crystal & symmetry & case & method & remark & result & experimental value \\
\hline
Nb$_{2}$Ru$_{3}$Sn$_{2}$ & R3m & - & r2SCAN & - & volume per atom 18 Å3/atom & - \\
ordered Hg$_{0.2}$Zn$_{0.8}$S$_{0.6}$Se$_{0.4}$ & Imm2 & - & PBEsol & - & hole conductivity effective mass (directional harmonic mean) 0.245 m_0; G$_{Hill}$ 27.03 GPa; polycrystalline Young's modulus (Hill) 71.76 GPa; polycrystalline Poisson's ratio ν (Hill average) 0.327; longitudinal wave speed c$_{L}$ in a polycrystal 4.376 km/s & - \\
PbSiP$_{2}$ & P3m1 & -4.5% equibiaxial strain in (0001), other strain components zero & rev-vdW-DF2 & - & N(E) within ~0.2 eV of E$_{F}$ 0.301 states/eV per atom; mean carrier speed at the Fermi energy 3.531 10⁵ m/s; strain-induced change in total energy 43.42 meV/atom; average in-plane stress (tensile positive) -5.690 GPa & - \\
Sc6TeO12 & R-3 & - & HSE06 & - & unit cell dimension a 9.259 Å; cell parameter along the c axis 8.737 Å; calculated density 4.525 g/cc; avg. NN distance r$_{NN}$ 1.993 Å; min. O–1NN distance 1.913 Å; d$_{max}$ from O to its first coordination shell 2.228 Å & a = 9.245, c = 8.734 Å (rhombohedral, 298 K, powder XRD) \\
CSe2 & P42/mnm & started as P42/mnm & GAM & - & calculated band-gap energy 2.1 eV & - \\
InGa$_{2}$ & I4/mmm & under uniaxial strain of +3% in the [100] direction, other dimensions fixed & HSE06 & - & calculated band-gap energy 0.0 eV & - \\
BaAu2AlSn & P4/nmm & at 1 GPa & r2SCAN & - & relative volume variation -1.407 % & - \\
TaNiGe & P$\bar{6}$2m & - & r2SCAN & - & volume per atom 14 Å3/atom & - \\
RuNiAl2 & P4/mmm & - & r2SCAN & - & calculated density 7.051 g/cc; avg. NN distance r$_{NN}$ 2.539 Å; unit cell dimension a 2.978 Å; cell parameter along the c axis 5.674 Å; mean distance between the ruthenium site and the 8 closest atoms 2.539 Å & - \\
Sc3Cu4 & I4/mmm & -0.8% biaxial strain in the (001) plane & r²SCAN+rVV10 & - & N(E) within ~0.2 eV of E$_{F}$ 0.529 states/eV per atom; DOS spin polarization near E$_{F}$ 31.70 %; largest atomic spin magnetic moment 0.342 Bohr magnetons & - \\
ordered Be$_{3}$Cd$_{0.5}$Hg$_{0.5}$Te$_{4}$ & F$\bar{4}$3m & - & PBEsol & - & conduction-band effective mass 0.13 m_0 & - \\
VMnIrNi & Pmmm & - & PBEsol & doubtful; without LO-TO splitting & ω$_{max}$(Γ) 267 cm^-1 & - \\